First-principles data

compound & symmetry & case & method & remark & highest zone-center phonon frequency [cm⁻¹] & experimental value \\
\hline
ScAg$_{3}$As$_{2}$O$_{8}$ & C2/m, No. 12 & external pressure of 8 GPa & DFT (PBEsol) & without LO-TO splitting & 850 & - \\
B20 RuGe & P213 & +1% uniaxial strain along [111] & BEEF-vdW & without LO-TO splitting & 286 & - \\
La$_{4}$Ga$_{2}$Si$_{3}$Ge$_{3}$ & C2, No. 5 & - & DFT (PBEsol) & without LO-TO splitting & 413 & - \\
Hf2PbC & P63/mmc & +1.5% biaxial strain in the (0001) plane, other dimensions held & r2SCAN meta-GGA & without LO-TO splitting & 560 & - \\
Li$_{2}$MgGeS$_{2}$Se$_{2}$ & C2, No. 5 & - & r2SCAN meta-GGA & without LO-TO splitting & 382 & - \\
Sr2Ga2Al & Immm & - & MACE-MPA-0 (machine-learned potential) & doubtful: it relaxed to a cell whose proportions differ from the given one's by over 8%; without LO-TO splitting & 260 & - \\
ScIr$_{2}$RhB$_{2}$ & Cmmm, No. 65 & - & DFT (PBEsol) & without LO-TO splitting & 689 & - \\
In$_{5}$Sb$_{3}$S$_{3}$ & Pmm2, No. 25 & - & PET-OMat-S (machine-learned potential) & without LO-TO splitting & 342 & - \\
BaSiN$_{2}$ & I$\bar{4}$2d, No. 122 & biaxial ε$_{∥}$ = +1.6%, (110) plane & PET-OMat-S (machine-learned potential) & without LO-TO splitting & 924 & - \\
CdGaSbSe & R3m, No. 160 & cell parameters taken from CdGaAsSe & PET-OMat-S (machine-learned potential) & without LO-TO splitting & 248 & - \\
MgSb4O8 & P-1 & on the lattice of MgBi4O8 & HSE06 hybrid DFT & without LO-TO splitting & 644 & - \\
Ba$_{2}$MgCdZn$_{2}$Se$_{6}$ & C2/m, No. 12 & biaxial ε$_{∥}$ = +0.8%, (010) plane & DFT (PBEsol) & without LO-TO splitting & 239 & - \\
TaRuIrCu & Pmmm & - & DFT (PBEsol) & without LO-TO splitting & 228 & - \\
MgGa$_{2}$ & P6/mmm, No. 191 & - & BLYP & without LO-TO splitting & 137 & - \\
MgRh$_{2}$O$_{6}$ & P$\bar{3}$1m, No. 162 & - & DFT (PBEsol) & without LO-TO splitting & 587 & - \\
SrZnAsH & P3m1, No. 156 & - & DFT-LDA & without LO-TO splitting & 1223 & - \\
Ca3AsBr3 & Pm-3m & - & DFT (PBEsol) & without LO-TO splitting & 198 & - \\
LuCu4In & F-43m & +1.2% biaxial strain in the (001) plane & r2SCAN meta-GGA & without LO-TO splitting & 273 & - \\
Na$_{2}$PbCl$_{6}$ (sodium hexachloroplumbate(IV)) & P$\bar{3}$m1, No. 164 & - & HSE06 hybrid DFT & without LO-TO splitting & 285 & - \\
Rb$_{2}$MgI$_{4}$ & I4/mmm, No. 139 & cell parameters taken from Cs$_{2}$MgI$_{4}$ & r2SCAN meta-GGA & without LO-TO splitting & 157 & - \\
KNaAg$_{2}$Te$_{2}$ & P$\bar{3}$m1, No. 164 & - & DFT (PBEsol) & without LO-TO splitting & 168 & - \\
HfMoGe & Pnma & +0.5% biaxial strain in the (010) plane & SevenNet-0 (machine-learned potential) & without LO-TO splitting & 237 & - \\
LaTeI & P4/nmm, No. 129 & - & PET-OMAD-S (machine-learned potential) & without LO-TO splitting & 132 & - \\
Mn$_{2}$GeSe$_{4}$ & Cmmm, No. 65 & cell parameters taken from Mn$_{2}$SnSe$_{4}$ & r2SCAN meta-GGA & without LO-TO splitting & 238 & - \\
fergusonite yttrium orthoniobate & - & - & r2SCAN meta-GGA & without LO-TO splitting & 810 & highest zone-centre phonon = 815 cm⁻¹ (M fergusonite (monoclinic), powder, Raman-active modes only, Raman spectroscopy) \\
Mg$_{7}$ZnSn$_{4}$ & P$\bar{4}$3m, No. 215 & cell parameters taken from Mg$_{7}$ZnGe$_{4}$ & DFT (PBEsol) & without LO-TO splitting & 334 & - \\
PdCuAl$_{2}$ & P4/mmm, No. 123 & - & DFT (PBEsol) & without LO-TO splitting & 316 & - \\
Hf$_{2}$B & R3m, No. 160 & - & SevenNet-l3i5 (machine-learned potential) & without LO-TO splitting & 716 & - \\
beta-trisilicon tetranitride & - & external pressure of 3 GPa & r2SCAN meta-GGA & without LO-TO splitting & 1083 & Si3N4 (P63/m) at ambient pressure: highest zone-centre phonon = 1047 cm⁻¹ (Raman) \\
Cs$_{2}$TiSe$_{3}$ & Cmcm, No. 63 & cell parameters taken from Cs$_{2}$ZrSe$_{3}$ & DFT (PBEsol) & without LO-TO splitting & 350 & - \\
BaPdAgGa & R3m, No. 160 & - & DFT (PBEsol) & without LO-TO splitting & 182 & - \\
Ti$_{2}$S$_{2}$SeTe & P3m1, No. 156 & - & optB88-vdW & without LO-TO splitting & 351 & - \\